Calculated properties

CuBO2 (space group No. 12) | HSE12s | theoretical bandgap 3.9 eV
ordered Mg0.5Zn0.5O (space group No. 59) | HSE06 hybrid DFT | theoretical bandgap 4.2 eV; vs experiment: Mg0.5Zn0.5O (alloy, P63mc): band gap 4.5 eV (film)
NbZrGe (space group No. 129) | PBEsol+DMFT | theoretical bandgap 0.0 eV
Ti2W2Ta (space group No. 139) | DFT (PBEsol) | theoretical bandgap 0.0 eV